Calculated properties

Ge2Sb2S5 in #164, keeping the Ge2Ga2S5 lattice
functional: DFT (LDA)
remark: doubtful
near-Fermi-level density of states (DOS, window half-width ≈ 0.2 eV): 0.084 states/eV per atom

indium gallium aluminum nitride In2GaAl3N6 in #157, P31m configuration, 33% heteroatomic pairs
functional: DFT (PBE)
average volume per atom: 12.5 Å³ per atom

yttrium indium gallium nitride YInGa2N4 in #8
functional: DFT (PBE)
calculated density: 6.747 g cm⁻³
mean nearest-neighbour distance: 2.112 Å
a: 10.65 Å
lattice constant b: 3.190 Å
unit-cell edge length c: 5.815 Å
lattice angle β of the conventional cell: 96.05 degrees

strontium lead hafnium oxide Sr2PbHfO6 in #225
functional: DFT (r2SCAN)
remark: doubtful
electron effective mass: 0.34 m₀

zirconium sulfide ZrS2 in #141
functional: DFT (PBE)
ΔHf: -1.45 eV/atom
experiment: ZrS2 (α, P-3m1): formation enthalpy -577.39 kJ/mol (298 K)

K4P3Cl3 in Cm
functional: rev-vdW-DF2
remark: doubtful: it relaxed to a cell whose proportions differ from the given one's by over 8%
electron effective mass: 1.14 m₀

lead oxide PbO, two-dimensional crystal
functional: hybrid DFT (HSE06)
ionization potential (IP): 5.17 eV

ordered Sc0.75Al0.25N in #65, uniaxially strained by +1% along [001]
functional: DFT (PBEsol)
E_strained − E_unstrained: 1.284 meV per atom
axial stress under uniaxial loading (tensile positive): 3.901 GPa

Mg3Zn3TeS2Se3 in #157
functional: DFT (PBE)
lowest optical phonon frequency at Γ (imaginary shown as negative): 55.26 cm⁻¹
direction-averaged optical dielectric constant: 5.891
direction-averaged n(0): 2.427

indium sulfide InS in #216, pressurized to 1.5 GPa
functional: r2SCAN+rVV10
theoretical bandgap energy: 0.00 eV
experiment: InS (orthorhombic, Pnnm) at ambient pressure: band gap 2.11 eV (single crystal, 10 K, optical absorption)

Li2BiSbO6 in R3
functional: DFT (PBE)
remark: doubtful
hole effective mass (harmonic mean over directions): 3.272 m₀

RbFeMo2O8 in P-3m1
functional: PBE+U
magnetization M: 0.42 μ_B/atom

thorium nickel germanide ThNi2Ge2 in #129
functional: DFT (r2SCAN)
theoretical bandgap energy: 0.00 eV

beta-quartz SiO2, -3.6% biaxial strain in (11-20), no Poisson relaxation
functional: DFT (PBEsol)
electron effective mass: 0.53 m₀
experiment: SiO2 (amorphous): electron mass 0.5 m_e (film, tunnelling effective mass, thermally grown thin oxide, Fowler-Nordheim tunnelling)

GeAl2 in #164
functional: DFT (PBEsol)
lowest optical phonon frequency at Γ (imaginary shown as negative): 65.36 cm⁻¹

magnesium copper chloride MgCuCl4, two-dimensional crystal
functional: DFT (PBEsol)
magnetization M: 0.17 μ_B/atom

InAlNSb in #160
functional: WC
remark: doubtful
average band velocity magnitude at EF: 3.980 10⁵ m/s

Sn3SiS4Se4 in P-3m1
functional: r2SCAN+D3(BJ)
electron effective mass: 0.47 m₀

zirconium cobalt silicide ZrCoSi4 in #38
functional: DFT (PBE)
near-Fermi-level density of states (DOS, window half-width ≈ 0.2 eV): 0.543 states/eV per atom

barium strontium titanium oxide BaSrTi2O6 in #123, [110], [001] shear strain component = +2.25%
functional: DFT (PBE)
E_strained − E_unstrained: 2.263 meV per atom
shear stress τ: 2.546 GPa

Ti7NiSi8 in Cm, -3% biaxial strain in the (001) plane
functional: DFT (PBE)
a: 9.626 Å
lattice constant b: 7.010 Å
unit-cell edge length c: 6.827 Å
calculated density: 4.458 g cm⁻³
mean nearest-neighbour distance: 2.416 Å
minimum first-shell coordination distance d_min of Si: 2.333 Å

Ga3AlB2N6 in #38
functional: DFT (LDA)
remark: doubtful: it includes the strain energy of another functional's geometry
ΔHf: -0.81 eV/atom

beta-Ti3Au, +1.6% biaxial strain in (001), no Poisson relaxation
functional: EAM (force field)
remark: without LO-TO splitting
maximum zone-center phonon frequency (no LO-TO splitting): 366 cm⁻¹

tungsten molybdenum sulfide WMo2S6 in #156
functional: PBE+D3(BJ)
electron effective mass: 0.60 m₀